First-principles data

vacancy-ordered double perovskite Cs$_2$WCl$_6$ (space group Fm-3m); DFT (PBE); formation energy: -1.5 eV/atom; vs experimental value: formation enthalpy -1446 kJ/mol, or -1.665 eV/atom (298 K, combustion calorimetry)
EuReB4 (space group Cmmm); DFT (r2SCAN); net magnetic moment: 1.1 μB/atom
O7 S1 Ti2 (space group Fdd2); DFT (r2SCAN); density: 2.22 g/cm³; energy above competing phases: 61 meV/atom; cohesive energy: 5.71 eV/atom
CuAu-ordered InAlAs$_2$ (space group P-4m2); DFT (r2SCAN); volume: 25 Å³/atom
Ir2 Li1 Sb1 (space group Fm-3m); DFT (r2SCAN); net magnetic moment: 0.0 μB/atom
Ca2 Co1 O4 (space group I4/mmm), double counting: following, kelvin: 600; PBEsol+DMFT at 600 K; magnetic ions' share of the states at the poorer edge of the gap by DMFT, taken as 0 if there is no gap or a wide band sets it: 0.0 %
Ba2 Co2 O5 (space group C2/c); r²SCAN+U; formation energy: -2.0 eV/atom
LiSn3SbTe5 (space group R3m); r²SCAN+rVV10; formation energy: -0.4 eV/atom
Fe1 O8 Sb2 V1 (space group Imm2); r²SCAN+U; density: 5.98 g/cm³; energy above competing phases: 2 meV/atom
LiOH·H2O (space group C2/m); hybrid DFT (HSE06); calculated least direct gap: 6.97 eV
F4 O1 Rb1 Sb1 (space group P-1); DFT (r2SCAN); volume: 18 Å³/atom
B2 Nb1 Ni2 V1 (space group Pmn2$_1$); DFT (r2SCAN); volume: 10 Å³/atom
F5 Sb1 Tl2 (space group Cmcm); DFT (PBE); calculated band gap: 3.7 eV
K3 Ni1 O2 (space group P4$_2$/mnm); DFT (r2SCAN); density: 2.74 g/cm³; energy above competing phases: -25 meV/atom; cohesive energy: 3.31 eV/atom
CsCuCl2 (space group Cmcm); DFT (r2SCAN); formation energy: -1.4 eV/atom
double perovskite Cs$_2$NaEuCl$_6$; DFT (PBE); formation energy: -2.0 eV/atom
La2Fe2Ga2C (space group C2/m); DFT (r2SCAN); net magnetic moment: 0.0 μB/atom
C1 Fe1 O3 (space group C2/c); r²SCAN+U; largest atomic moment: 3.50 μB; magnetisation: 0.00 T; lead of parallel spins over the best other order: -6 meV per magnetic atom; vs experimental value: C1 Fe1 O3 (calcite type, R-3c): ordered moment 5 μB (for Fe, neutron diffraction)
Fe5 Ni1 O8 (space group C2/m); r²SCAN+U; largest atomic moment: 3.95 μB; magnetisation: 0.47 T; lead of parallel spins over the best other order: -196 meV per magnetic atom
NaFeN (space group P4/nmm); DFT (r2SCAN); net magnetic moment: 0.0 μB/atom
C$_5$H$_{10}$PN (space group P1); r²SCAN+D4; calculated band gap: 4.6 eV
CuMn2O4 (space group I41/amd); DFT (r2SCAN); formation energy: -1.7 eV/atom
C1 Mn1 O3 (space group P2/c); r²SCAN+U; largest atomic moment: 4.28 μB; magnetisation: 0.00 T; lead of parallel spins over the best other order: -8 meV per magnetic atom; vs experimental value: C1 Mn1 O3 (calcite, R-3c): ordered moment 5 μB (for Mn)
Os7 V8 W5 (space group P4/mmm); DFT (r2SCAN); formation energy: -0.2 eV/atom
Ta7Nb3Ir3Pt7 (space group Pmm2); DFT (PBE); bulk modulus: 247 GPa
Cs1 Pa2 Rb1 S6 (space group Fm-3m); r²SCAN+rVV10; net magnetic moment: 0.0 μB/atom
Cl5 Fe1 Li2 (space group C2/c); r²SCAN+U; net magnetic moment: 0.0 μB/atom
rutile-type MnF$_2$, element: Mn; PBEsol+U+V (U and V by linear response); largest moment of an atom by PBEsol+U+V: 4.23 μB
F5 W1 (space group C2/c); r²SCAN+U+rVV10 (remark: the magnetic order is undecided); net magnetic moment: 0.2 μB/atom
Ba1 Bi1 Cl1 O2 (space group Cmcm); r²SCANh; calculated least direct gap: 4.38 eV; density: 6.26 g/cm³; energy above competing phases: -60 meV/atom; vs experimental value: band gap 3.71 eV (powder, UV-vis diffuse reflectance)
La2In3 (space group P4/mbm); DFT (r2SCAN); calculated band gap: 0.0 eV
Ca1 Ni4 P2 (space group P4$_2$/mnm); r²SCAN+rVV10; net magnetic moment: 0.0 μB/atom